Simulation summary

- GdNiIr4 in Cmmm: r2SCAN volume 16 A^3/atom
- Li2PdC2 in Immm: r2SCAN volume 14 A^3/atom
- YCu3O6 in C2/m: r2SCAN volume 13 A^3/atom
- KBiF4 in P2_1: r2SCAN volume 16 A^3/atom
- NaPt3TlPb in P63/mmc: r2SCAN+rVV10 volume 22 A^3/atom
- YFe2Rh3Sb3 in Imm2: r2SCAN volume 20 A^3/atom
- K2Be5H12 in P-4: r2SCAN volume 12 A^3/atom
- Fe2Se2Cl15 in P-1: r2SCAN+rVV10 volume 26 A^3/atom
- MoO3 in P21/c: r2SCAN+rVV10 volume 13 A^3/atom; vs experimental value: MoO3 (Pnma): volume = 12.69 Å³/atom (diffraction)
- LiAlSiO4 in P6_222: r2SCAN volume 13 A^3/atom; vs experimental value: LiAlSiO4 (Pna21): volume = 11.54 Å³/atom (diffraction)
- Sr2PtH4 in I4/mmm: r2SCAN volume 15 A^3/atom
- Ca2OsSi2 in Immm: r2SCAN volume 20 A^3/atom
- MgS in P6_3/mmc: r2SCAN+rVV10 volume 21 A^3/atom; vs experimental value: MgS (Fm-3m): volume = 17.61 Å³/atom (diffraction)
- NaAcVO4 in P4/nmm: r2SCAN volume 13 A^3/atom
- Li7Lu3Cu2As6 in P31m: r2SCAN volume 16 A^3/atom
- NaCl-type ZrAs: PBE volume 20 A^3/atom; vs experimental value: ZrAs (P63/mmc): volume = 20.16 Å³/atom (diffraction)
- MnTcF6 in R-3: r2SCAN volume 14 A^3/atom
- Rb2KLuF6 in P2_1/c: HSE06 volume 20 A^3/atom
- NaBaSb in P-62m: PBE volume 36 A^3/atom
- CuBr in Fm-3m: rev-vdW-DF2 volume 19 A^3/atom; vs experimental value: CuBr (F-43m): volume = 23.09 Å³/atom (diffraction)
- NaBe(SO4)(OH) in P2_1/c: r2SCAN+rVV10 volume 11 A^3/atom
- LiNiMn2F7 in P-1: r2SCAN+U volume 12 A^3/atom
- FeIr in P4/mmm: PBE volume 13 A^3/atom
- Fe2GaMoO6 in R3: HSE06 volume 10 A^3/atom